Simulation summary

Cu6SnO8 (Fm-3m), neutral Sn interstitial, 30-atom cell, from the pure elements | DFT-r2SCAN | formation energy E_f: 1.2 eV
La2GaAl5 (Amm2, orthorhombic) | PET-MAD-S 1.6 (machine-learned potential) | VRH shear modulus G: 36.68 GPa | VRH Young's modulus: 90.62 GPa | Hill-averaged Poisson ratio: 0.235 | polycrystalline longitudinal sound velocity: 4.857 km/s | transverse sound velocity vt of the polycrystalline aggregate: 2.857 km/s | Debye temperature from elastic wave velocities: 335.0 K
WO2Cl2, ultrathin sheet | DFT-r2SCAN | CBM depth below vacuum: 5.8 eV
Zr3In, (0001) film, about 10 Å thick | DFT-PBEsol | unit-cell edge length a: 6.227 Å | avg. NN distance rNN: 3.034 Å | thickness d from the bottommost to the topmost atom: 7.920 Å
MgScCo4B4 (P4/mmm), neutral Co-on-B antisite (site 1 of 2), 40-atom cell | r2SCAN+rVV10 | average DOS within approximately ±0.4 eV of the Fermi level: 0.482 states/eV per atom
Y3ZnN (Pnma), Cu substituting for Zn, 1 in 8 | DFT-HSE06 (remark: doubtful: the average over energy may be far from the value at the Fermi level itself, and can even change the other way) | average DOS within approximately ±0.4 eV of the Fermi level: 0.274 states/eV per atom
Pd2GeO6 (C2/m, monoclinic) | SevenNet-0+D3(BJ) (machine-learned potential) (remark: without LO-TO splitting) | highest phonon wavenumber at q = 0 (without LO–TO splitting): 525 cm-1
Al3BP3As (Pmm2, orthorhombic), carbon atom occupying an arsenic lattice site, sublattice concentration 1/4 | DFT-PBEsol | substitution energy E_sub: 1.2 eV
(010)-oriented HfTiNi2 surface (P21/m, monoclinic), 4.0 Å slab | DFT (LDA) (remark: doubtful: it includes the strain energy of another functional's geometry) | surface formation energy: 2.3 J/m²
PdSnSe3, phosphorus atom occupying a selenium lattice site (next to 3 Pd) in a sheet, sublattice concentration 1/12 | r2SCAN+D3(BJ) (remark: doubtful: the average over energy may be far from the value at the Fermi level itself, and can even change the other way) | average DOS within approximately ±0.4 eV of the Fermi level: 0.336 states/eV per atom
Cs2KNiF6 (Fm-3m, cubic), rubidium atom occupying a cesium lattice site, sublattice concentration 1/8 | DFT-PBEsol | average DOS within approximately ±0.4 eV of the Fermi level: 0.287 states/eV per atom | near-EF spin polarization: 93.85 % | total magnetic moment per cell: 4 μ_B | maximum local spin moment: 0.790 μ_B
SrSi2 (P-3m1, trigonal) | WC | average DOS within approximately ±0.4 eV of the Fermi level: 0.232 states/eV per atom
WAl3 (Fmmm, orthorhombic) | DFT-HSE06 | average DOS within approximately ±0.4 eV of the Fermi level: 0.543 states/eV per atom
(010)-oriented HfSiC2 surface (Pmc21, orthorhombic), 18.6 Å slab | GW (G0W0 from r2SCAN) | theoretical band gap: 1.0 eV
wilkmanite (Ni3Se4) (C2/m, monoclinic) | DFT-PBEsol | mean atomic volume: 16 Å^3/atom; vs measured: volume 16.79 Å³/atom (diffraction)
Au2ZnAt4 (P-42m, tetragonal) | rev-vdW-DF2 | theoretical energy of the lowest unoccupied state relative to the highest occupied state: 0.098 eV
La5Nb2O12 (C2/m, monoclinic) | DFT-HSE06 (remark: doubtful: it includes the strain energy of another functional's geometry) | formation energy from the elements: -3.4 eV/atom
PdAg4Zn5 (P4/mmm, tetragonal) | DFT-HSE06 (remark: doubtful: it includes the strain energy of another functional's geometry) | formation energy from the elements: -0.2 eV/atom
KZrO3 (C2/m, monoclinic) | MACE-MPA-0+D3(BJ) (machine-learned potential) | VRH shear modulus G: 39.94 GPa | VRH Young's modulus: 105.5 GPa | maximum phonon frequency at Γ (simulation cell): 968.0 cm-1 | Hill-averaged Poisson ratio: 0.321 | polycrystalline longitudinal sound velocity: 6.161 km/s | transverse sound velocity vt of the polycrystalline aggregate: 3.164 km/s
Ca5P3H (P63/mcm), neutral Ca vacancy (14-fold site), 36-atom cell, from the pure elements | r2SCAN+D3(BJ) | formation energy E_f: 3.9 eV
Ga2AlInSe2S2 (Cm) | rev-vdW-DF2 | mean atomic volume: 25 Å^3/atom
(100)-oriented Ni3Cu4 surface (C2/m, monoclinic), 5.4 Å slab | MEAM (force field) | surface formation energy: 1.7 J/m²
MgNi2P2 (I4/mmm), Al substituting for Ni, 1 in 10 | r2SCAN+rVV10 | average DOS within approximately ±0.4 eV of the Fermi level: 0.310 states/eV per atom
TiS2I2, chlorine atom occupying a sulfur lattice site (site 1 of 2) in a sheet, sublattice concentration 1/12 | HSE12 (remark: doubtful: the run may have ended in a false, metastable or unconverged electronic or spin state) | ionization energy: 6.9 eV